chalcopyrite AgAlS2 (space group I-42d) by PBEsol => theoretical widest gap near the Fermi level 1.817 eV, theoretical gap between filled and empty levels 1.817 eV; vs experiment: band gap = 3.13 eV (single crystal, room-temperature gap)
chalcopyrite copper gallium sulfide (space group I-42d), Sn_{Ga} center, 1/8 substitution by optB86b-vdW (remark: doubtful) => theoretical widest gap near the Fermi level 0.218 eV; vs experiment: undoped CuGaS2 (I-42d): band gap = 2.4 eV
GeO4Si (space group P-42_1m), Vac_{Ge}⁰ center, 24-site supercell by r2SCAN => theoretical widest gap near the Fermi level 3.427 eV, theoretical gap between filled and empty levels 0.000 eV
Mg5O8Zn3 (space group Pm), Vac_{O}⁰ center (site 5 of 8), 32-site supercell by r2SCAN => theoretical widest gap near the Fermi level 1.151 eV, theoretical gap between filled and empty levels 1.050 eV
BiMg2O6P (space group Cmcm) by r2SCAN => theoretical widest gap near the Fermi level 4.301 eV, theoretical gap between filled and empty levels 4.301 eV
FSe2 (space group P1) by r2SCAN+D4 => theoretical widest gap near the Fermi level 1.272 eV, theoretical gap between filled and empty levels 1.272 eV
Cs2Li2O4Ti (space group P-1), Vac_{Li}⁰ center (4-fold site), 36-site supercell by DD-r2SCANH => theoretical widest gap near the Fermi level 4.779 eV, theoretical gap between filled and empty levels 2.050 eV, net spin moment of the cell 1 μB, largest spin moment on one atom 0.678 μB
GeO6Pd2, F_{O} center (next to 2 Ge and 1 Pd) in a sheet, 1/30 substitution by HSE06 => theoretical widest gap near the Fermi level 2.382 eV, theoretical gap between filled and empty levels 2.382 eV, net spin moment of the cell 1 μB, largest spin moment on one atom 0.564 μB
AgF6NaTl2 (space group R3), Br_{F} center (2-fold site), 1/18 substitution by r2SCAN => theoretical widest gap near the Fermi level 1.796 eV, theoretical gap between filled and empty levels 1.796 eV
C2CsN5 (space group C2/c), B_{C} center (2-fold site), 1/8 substitution by HISS (remark: doubtful) => theoretical widest gap near the Fermi level 3.263 eV
AsGa7P6 (space group Cm) by WC => theoretical widest gap near the Fermi level 1.395 eV, theoretical gap between filled and empty levels 1.395 eV
CsIrS2 (space group P6_3/mmc), Vac_{Cs}⁰ center, 32-site supercell by AK13 => theoretical widest gap near the Fermi level 1.908 eV, theoretical gap between filled and empty levels 0.000 eV
GeO6SiSn (space group P312), Vac_{O}⁰ center, 27-site supercell by DSH => theoretical widest gap near the Fermi level 3.453 eV, theoretical gap between filled and empty levels 3.453 eV
MnRb2Se2 (space group Ibam), Fe_{Mn} center, 1/6 substitution by HSE06 (remark: not the ground state) => theoretical widest gap near the Fermi level 2.580 eV, theoretical gap between filled and empty levels 2.580 eV, net spin moment of the cell 29 μB, largest spin moment on one atom 4.524 μB
Mn2O3Ra (space group C2/m), O_{i}⁰ center, 36-site supercell by DD-PBE0 => theoretical widest gap near the Fermi level 1.930 eV, theoretical gap between filled and empty levels 1.930 eV, net spin moment of the cell 0.000 μB, largest spin moment on one atom 4.215 μB
Al3As7Ga4 (space group P1), Sn_{Al} center (site 2 of 2), 1/6 substitution by HSE06 => theoretical widest gap near the Fermi level 1.425 eV, theoretical gap between filled and empty levels 0.000 eV
PS3Sn (space group P2_1/c), Se_{P} center, 1/8 substitution by HSE06 (remark: doubtful: the cells may differ in a second way, such as a distortion that only some of them made, so their differences needn't come from the stated change) => theoretical widest gap near the Fermi level 1.309 eV, theoretical gap between filled and empty levels 1.113 eV
H4Li3Rh (space group Cmcm), Ir_{Rh} center, 1/8 substitution by GW (G0W0 from PBEsol) => theoretical widest gap near the Fermi level 0.394 eV, theoretical gap between filled and empty levels 0.394 eV
CaCuO4Pt (space group Imma), F_{O} center (4-fold site), 1/16 substitution by LC-ωPBE (remark: doubtful: the result may have an error that comes from the set-up or the analysis) => theoretical widest gap near the Fermi level 1.239 eV, theoretical gap between filled and empty levels 0.000 eV
CrIn2O6Sc (space group R3) by HSE06 => theoretical widest gap near the Fermi level 3.468 eV, theoretical gap between filled and empty levels 3.468 eV, largest spin moment on one atom 2.631 μB
silver aluminate (space group Pna2_1), Se_{Ag} center, 1/8 substitution by r2SCAN => theoretical widest gap near the Fermi level 0.666 eV, theoretical gap between filled and empty levels 0.666 eV; vs experiment: undoped AgAlO2 (Pna21): band gap = 2.95 eV (powder)
CrS3Sc (space group R-3) by PBEsol => theoretical widest gap near the Fermi level 0.514 eV, theoretical gap between filled and empty levels 0.514 eV
BiCuIn4Se8 (space group R3m), Vac_{In}⁰ center (4-fold site), 28-site supercell by HSE06 (remark: doubtful: the moment doesn't fit the electron count, so bands are partly filled on this k-mesh) => theoretical widest gap near the Fermi level 0.590 eV, theoretical gap between filled and empty levels 0.000 eV, net spin moment of the cell 1.25 μB, largest spin moment on one atom 0.109 μB
Cu2CdSiS4 (space group Pmn21), Ta substituting for Cd, 1 in 4 by WC => theoretical widest gap near the Fermi level 0.911 eV, theoretical gap between filled and empty levels 0.040 eV; vs experiment: undoped Cu2CdSiS4 (Pmn21): optical gap = 2.52 eV (at an unstated temperature, by diffuse reflectance spectroscopy)
Cd5Zn3Se8 (space group P3m1) by TASK => theoretical widest gap near the Fermi level 2.124 eV, theoretical gap between filled and empty levels 2.124 eV
Hg2MgS5Zn2 (space group R3m), O_{i}⁰ center, 30-site supercell by r2SCAN => theoretical widest gap near the Fermi level 1.146 eV, theoretical gap between filled and empty levels 1.146 eV
Cd3S2Se (space group Immm), O_{i}⁰ center, 30-site supercell by sX-LDA => theoretical widest gap near the Fermi level 1.137 eV, theoretical gap between filled and empty levels 1.137 eV
CsRbMg2Bi2 (space group P4mm), neutral Bi vacancy (site 2 of 2), 48-atom cell by HSE06 (remark: doubtful) => theoretical widest gap near the Fermi level 0.848 eV, net spin moment of the cell 1 μB
Cs2Te3 (space group Immm), Vac_{Te}⁰ center (4-fold site), 35-site supercell by r2SCAN (remark: doubtful: the moment doesn't fit the electron count, so bands are partly filled on this k-mesh) => theoretical widest gap near the Fermi level 1.393 eV, theoretical gap between filled and empty levels 0.000 eV
At3La, I_{At} center (2-fold site) in a sheet, 1/24 substitution by HSE06 => theoretical widest gap near the Fermi level 2.707 eV, theoretical gap between filled and empty levels 2.707 eV
pyrochlore-type indium disilicate, Te_{In} center, 1/8 substitution by BEEF-vdW => theoretical widest gap near the Fermi level 2.452 eV, theoretical gap between filled and empty levels 0.000 eV
CdO4Zn3 (space group Pm) by HSE06 => theoretical widest gap near the Fermi level 1.907 eV, theoretical gap between filled and empty levels 1.907 eV; vs experiment: CdO4Zn3 (alloy, P63mc): band gap = 2.46 eV (film, near-band-edge luminescence)